Simulation summary

DFT-PBEsol predicts that LiSmAg2P2 [P-3m1, No. 164] has a density of states N(E) averaged over approximately EF ± 0.2 eV of 1.637 states/eV per atom, a spin polarisation near the Fermi level of 88.37 % and a maximum site-projected spin moment of 5.298 μ_B.
DFT-PBEsol predicts that Mn2O3 [R-3, No. 148] has a density of states N(E) averaged over approximately EF ± 0.2 eV of 0.615 states/eV per atom and a maximum site-projected spin moment of 2.386 μ_B. Experiment gives Mn2O3 (Pbca) an ordered moment of 3.5 μB (for Mn, 2 K, neutron powder diffraction).